| compound | space group | system | experiment | method | remark | theoretical bandgap energy [eV] |
|---|---|---|---|---|---|---|
| ZrSnS4 | - | sheet | - | HSE | - | 1.18 |
| monoclinic BAl7N8 | No. 6 | - | - | HSE06@PBE | - | 5.66 |
| hexagonal LaNi4Au | No. 187 | lattice fixed to that of LaNi4Cu | - | optB88-vdW | - | 0.00 |
| cubic ZrPdSn | No. 216 | - | - | HSE | - | 0.75 |
| trigonal BaAlSiH | No. 156 | (10-10)-plane biaxial strain: +3%, cell clamped out of plane | - | GGA-PBEsol | - | 0.50 |
| orthorhombic HfMoSe4 | No. 65 | - | - | GGA-PBEsol | - | 0.00 |
| In7AlN8 | P-42m | - | - | PBE+D3(BJ) | doubtful: the gap is so narrow that the bands may be crossed or inverted | 0.03 |
| Bi5SbSe4Te5 | P3m1 | - | - | LDA | - | 0.32 |
| β-ZrNCl | - | pressurized to 1.5 GPa | ZrNCl (R-3m) at ambient pressure: band gap = 2.5 eV | PBE+D3(BJ) | - | 1.73 |
| hexagonal BP | No. 186 | lattice fixed to that of BAs | unstrained BP (zinc blende, F-43m): band gap = 2.0 eV | GFN1-xTB (tight binding) | - | 2.20 |
| Cd2AsBr | - | free-standing 2D crystal, uniaxial strain εyy = +0.8%, y in-plane and ⊥ shortest lattice vector | - | r²SCAN | doubtful: the gap is so narrow that the bands may be crossed or inverted | 0.12 |
| rhombohedral Ti2Si3C5 | No. 160 | +1.6% [1-100] uniaxial strain, lateral dimensions fixed | - | r²SCAN | - | 1.19 |
| hexagonal Ca2Sn | No. 194 | - | Ca2Sn (Pnma): band gap = 0.9 eV (298 K) | GGA-PBEsol | - | 0.00 |
| monoclinic GeSiN2O | No. 4 | +2% biaxial strain parallel to (100) | - | r2SCAN+D3(BJ) | - | 3.90 |
| orthorhombic LaAu | No. 63 | - | - | MS2 | - | 0.00 |
| trigonal RuNi2Si6 | No. 164 | lattice fixed to that of RuMo2Si6 | - | GGA-PBEsol | - | 0.00 |
| Mg3ZnO4 | P3m1 | - | - | PBE+D3(BJ) | - | 2.15 |
| TiO2-II | - | +3% biaxial strain parallel to (010) | TiO2 (Pbcn): band gap = 3.18 eV (powder, nanostructure, valence-loss EELS and UV-VIS diffuse reflectance) | HSE | - | 3.63 |
| orthorhombic Sn2PO4Cl | No. 40 | (001)-plane biaxial strain: +1.6%, cell clamped out of plane | - | GGA-PBEsol | - | 2.51 |
| ScFeCl6 | - | sheet, +1% biaxial strain in its plane | - | GGA-PBEsol | doubtful | 0.68 |
| cubic Li2WO4 | No. 227 | - | Li2WO4 (R-3): optical gap = 3.5 eV (indirect allowed Tauc fit, UV-Vis Kubelka-Munk Tauc plot) | GGA-PBE | - | 4.72 |
| hexagonal WMoTe4 | No. 187 | pressurized to 3 GPa | - | GW (G0W0@PBE) | - | 0.84 |
| RbPbI2Br | Pmmm | at 1.5 GPa | - | r²SCAN | - | 2.36 |
| orthorhombic Hf3ZrO8 | No. 38 | +1% uniaxial strain parallel to [001] | - | LDA | - | 4.33 |